{"formula": "Er3AlC3", "sg": "Pmma", "xc": "DFT-r2SCAN", "electron–phonon coupling constant times mean square phonon energy in r2SCAN [meV²]": 610, "ω_log (r2SCAN) [meV]": 23.3}
{"formula": "tetragonal tungsten germanide W5Ge3", "sg": "I4/mcm", "xc": "G₀W₀@r²SCAN", "inelastic lifetime τ of 2 eV electrons in the G0W0 approximation [fs]": 6.4, "electron λ_inel (2 eV, G₀W₀) [nm]": 1.8, "electron λ_inel (5 eV, G₀W₀) [nm]": 0.7, "inelastic lifetime τ of 2 eV holes in the G0W0 approximation [fs]": 9.1, "hole IMFP at 2 eV (G0W0) [nm]": 2.25}
{"formula": "cubic intermetallic ScPb3", "sg": "Pm-3m", "xc": "DFT-r2SCAN", "theoretical VBM–CBM gap [eV]": 0.0}
{"formula": "LiCu2Ge", "sg": "Fm-3m", "xc": "DFT-r2SCAN", "heat of formation [eV atom⁻¹]": -0.2}
{"formula": "Bi2MgMnO6", "sg": "C2/c", "xc": "r²SCAN+U", "volume [A^3/atom]": 12}
{"formula": "tetragonal copper mercury gallium sulfide CuHg2GaS4", "sg": "I-4", "xc": "DFT-HSE06", "lattice thermal conductivity along the a axis at 300 K from the Boltzmann transport equation with HSE06 [W/m·K]": 1.47, "lattice thermal conductivity along the b axis at 300 K from the Boltzmann transport equation with HSE06 [W/m·K]": 1.47, "c-axis κl at T = 300 K obtained by solving the BTE at the HSE06 level [W/m·K]": 1.28, "phonon mean-free-path at a normalised accumulated thermal conductivity of 0.5 at 300 K (Peierls–Boltzmann equation, HSE06) [nm]": 80.6, "average isotopically pure lattice thermal conductivity at 300 K (BTE, HSE06) [W/m·K]": 1.41, "four-phonon scattering fraction for heat-carrying phonons at 300 K (BTE, HSE06) [%]": 31.4}
{"formula": "orthorhombic barium indium oxide Ba2In2O5", "sg": "Ima2", "xc": "r²SCAN+rVV10", "G [GPa]": 43, "Young modulus [GPa]": 113}
{"formula": "Al2SbP", "sg": "R3m", "case": "temperature: 300, mass of: Al, mass: 69.7", "xc": "Boltzmann equation in r²SCAN, with Al's mass set to 69.7", "relative coherence contribution to the lattice thermal conductivity at 300 K (BTE, r2SCAN, one element's mass changed) [%]": 0.21, "r2SCAN BTE 4ph share of heat-carrying phonon scattering at T = 300 K with mass substitution on one element [%]": 11.3, "mean free path Λ50 at which the normalized cumulative κ_lat reaches 0.5 (r²SCAN BTE, one element's mass modified, T = 300 K) [nm]": 249.0, "κL along a at 300 K (BTE, r2SCAN, one element's mass modified) [W/m·K]": 29.05, "κL along b at 300 K (r2SCAN, phonon BTE, modified mass for one element) [W/m·K]": 29.05, "c-axis lattice thermal conductivity at 300 K from the Boltzmann transport equation in r2SCAN with the atomic mass of one element altered [W/m·K]": 25.35}
{"formula": "cubic intermetallic Y4PtZn", "sg": "F-43m", "case": "(211)-oriented surface", "xc": "DFT-r2SCAN", "surface energy γ [J m-2]": 1.2}
{"formula": "hexagonal lanthanum cobalt silicide LaCo6Si4", "sg": "P-6m2", "xc": "DFT-r2SCAN", "compression modulus [GPa]": 171}
{"formula": "tetragonal intermetallic Lu2Au2In", "sg": "P4/mbm", "xc": "DFT-r2SCAN", "density [g/cc]": 12.90, "energy above the convex hull of competing phases [meV per atom]": -14, "cohesive energy (E_coh) [eV atom⁻¹]": 4.45, "density of states at the Fermi level [per eV per atom]": 0.47}
{"formula": "clinopyroxene CaMnGe2O6", "xc": "r²SCAN+U, with HSE06's ε∞", "ε(0)": 10}
{"formula": "LiAlSe2", "sg": "I-42d", "xc": "DFT-r2SCAN", "magnetic moment per atom [μB/atom]": 0.0}
{"formula": "tetragonal potassium aluminum fluoride K2AlF5", "sg": "P4/mmm", "xc": "DFT-r2SCAN", "density [g/cc]": 2.59, "energy above the convex hull of competing phases [meV per atom]": 10, "cohesive energy (E_coh) [eV atom⁻¹]": 4.72, "experiment": "K2AlF5 (K2AlF5-2, orthorhombic Pbcn): density 2.959 g/cm³ (single crystal, 293 K, X-ray density, single-crystal X-ray diffraction)"}
{"formula": "hexagonal intermetallic NaLi3Sr2Cd12", "sg": "P-6m2", "xc": "DFT-r2SCAN", "compression modulus [GPa]": 40}
{"formula": "tetragonal Li2SrGeTe4", "sg": "I-42m", "xc": "r²SCAN+rVV10", "compression modulus [GPa]": 30}
{"formula": "hexagonal Pd2AsTe", "sg": "P-6m2", "xc": "DFT-r2SCAN", "magnetic moment per atom [μB/atom]": 0.0}
{"formula": "alpha-Ti", "sg": "P6_3/mmc", "xc": "isotropic Eliashberg theory in r²SCAN", "superconducting Tc within the isotropic approximation to Eliashberg theory [K]": 2.1, "experiment": "superconducting temperature 0.39 K (bulk)"}
{"formula": "tetragonal intermetallic Ta3Ga2", "sg": "P4/mbm", "case": "(201)-oriented surface", "xc": "DFT-r2SCAN", "surface energy γ [J m-2]": 2.5}
{"formula": "orthorhombic lithium magnesium hydride Li2MgH4", "sg": "Pbam", "xc": "r²SCAN+rVV10", "density [g/cc]": 1.07, "energy above the convex hull of competing phases [meV per atom]": 21, "cohesive energy (E_coh) [eV atom⁻¹]": 2.43}
{"formula": "orthorhombic scandium cobalt silicide Sc3Co2Si3", "sg": "Cmcm", "xc": "DFT-r2SCAN", "remark": "the magnetic order is undecided", "maximum local moment m_max [μ_B]": 0.85, "spontaneous magnetization [T]": 0.00, "absolute spin polarisation at the Fermi level [%]": 0.00, "ferromagnetic stabilization energy relative to the lowest competing magnetic order [meV per magnetic atom]": -4}
{"formula": "LuAsO4", "sg": "I41/amd", "xc": "DFT-HSE06", "theoretical VBM–CBM gap [eV]": 6.0}
{"formula": "hexagonal scandium titanium boride ScTiB4", "sg": "P6/mmm", "xc": "r²SCAN+rVV10, from the optical spectrum", "free-carrier plasma energy [eV]": 5.34}
{"formula": "Co2VGa", "sg": "Fm-3m", "xc": "DFT-r2SCAN", "heat of formation [eV atom⁻¹]": -0.3, "experiment": "formation enthalpy -113 kJ/mol (at 298 K, by direct synthesis calorimetry)"}